Computed values

formula  space group  case  method  remark  result  observed
HfAgZn  -  (100) film, about 8 Å thick (on the ordered crystal's own axes), with Pd for the outermost Ag  vdW-DF2  -  DOS within ~0.2 eV of EF 0.746 states/eV per atom  -
CdPb3S4 (100)  Imm2  8.1 Å thin film  r2SCAN+rVV10  -  surface energy γ 0.42 J/m²  -
ScAgGa  Immm  (100) surface, 4.5 Å film  HISS  doubtful: it includes the strain energy of another functional's geometry  surface energy γ 1.30 J/m²  -
In3La2Rh2 (100)  C2/m  4.7 Å thin film  DFT (r2SCAN)  -  surface energy γ 0.79 J/m²  -
Au2Ge4Y3 (001)  C2/m  16.0 Å thin film  DFT (PBEsol)  -  surface energy γ 1.02 J/m²  -
Al3GaHg2Se4  Cm  -  DFT (PBEsol)  doubtful  ⟨dNN⟩ 2.685 angstrom  -
La4Ni5PtMn2Si8  I-42m  -  DFT (PBEsol)  -  calculated energy gap 0.00 eV  -
AgAlRuTi (100)  I-4m2  7.5 Å thin film  BEEF-vdW  doubtful: it includes the strain energy of another functional's geometry  surface energy γ 1.48 J/m²  -
Sb5Se8  F-43m  -  r2SCAN+SOC  -  DOS within ~0.4 eV of EF 0.210 states/eV per atom  -
GdRu2Si2  I4/mmm  -  TASK  -  DOS within ~0.4 eV of EF 0.427 states/eV per atom; spin polarization near the Fermi level -4.89 %; largest on-site spin moment 6.833 Bohr magnetons  ordered moment = 6.98 μB (tetragonal ThCr2Si2-type, for Gd, 5 K, neutron powder diffraction)
Co4NiSi5  P4/m  neutral vacancy on the cobalt sublattice (VCo), supercell of 30 atoms  DFT (r2SCAN)  doubtful: the cell may not be fully relaxed  DOS within ~0.4 eV of EF 0.400 states/eV per atom; spin polarization near the Fermi level -7.38 %; net μ_spin per cell 2.457 Bohr magnetons; largest on-site spin moment 0.515 Bohr magnetons  -
CN4Nb3Ti2  P-6m2  -  DFT (r2SCAN)  -  a-axis lattice constant 2.957 angstrom; lattice parameter c 14.00 angstrom  -
Bi2La6Zn  P-62m  -  PET-OMat-S (machine-learned potential)  without LO-TO splitting  top zone-centre optical mode 167 1/cm  -
BiGe2ScSe5  P3m1  lithium at the germanium position (LiGe) (site 2 of 2), 1 out of 8  r2SCAN+rVV10  -  substitutional energy -1.88 eV  -
MoSe4Zr  Cm  sheet, 1L  HSE06+D3(BJ)  -  calculated energy gap 0.79 eV  -
HfO6Sr4  R-3c  neutral vacancy on the strontium sublattice (VSr) (8-fold site), supercell of 44 atoms  DFT (r2SCAN)  -  net μ_spin per cell 2 Bohr magnetons; largest on-site spin moment 0.483 Bohr magnetons  -
Al8LaSc3  P3m1  neutral lanthanum antisite on the scandium site (LaSc) (next to 12 Al, 3 La and 1 Sc), supercell of 36 atoms  TASK  -  DOS within ~0.4 eV of EF 0.467 states/eV per atom  -
IrCo8  I4/mmm  (001) surface, 3.5 Å film  HSEsol  -  calculated energy gap 0.00 eV  -
AlCo5MoTa  Amm2  -  vdW-DF3-opt2  -  DOS within ~0.4 eV of EF 0.856 states/eV per atom  -
Ni2Sb2Y  P4/nmm  -  DFT (LDA)  -  DOS within ~0.2 eV of EF 0.427 states/eV per atom  -
Ge6Se8Sn  R-3  -  rVV10  without LO-TO splitting  top zone-centre optical mode 206 1/cm  -
SbScSe3  R3m  -  DFT (LDA)  -  enthalpy of formation -0.98 eV per atom  -
Si2Ta  P3_112  arsenic at the silicon position (AsSi), 1 out of 18  DFT (r2SCAN)  -  DOS within ~0.4 eV of EF 0.282 states/eV per atom  -
Cu5Si  P-62m  neutral Cu vacancy (next to 10 Cu and 2 Si), 36-atom cell, Si-rich  DFT (LDA)  doubtful: it includes the strain energy of another functional's geometry  ΔEf 1.40 eV  -